antifluorite Ir2P by r²SCAN → bulk elastic modulus 303 GPa [observed: bulk modulus 306 GPa (cubic anti-fluorite (CaF2-type), 300 K, synchrotron powder XRD in diamond anvil cell)]
ZrTa2O7 (#5) by r²SCAN → bulk elastic modulus 204 GPa
Sc3SiN2 (P63/mmc) by r²SCAN → bulk elastic modulus 154 GPa
BaRe4B4 (#86) by r²SCAN → bulk elastic modulus 231 GPa
BaSn2F6·H2O (P-1) by r2SCAN+rVV10 → bulk elastic modulus 31 GPa
TaB12 (#225) by r²SCAN → bulk elastic modulus 249 GPa
NiRuBe2 (#225) by r²SCAN → bulk elastic modulus 215 GPa
YTa7O19 (#188) by r²SCAN → bulk elastic modulus 202 GPa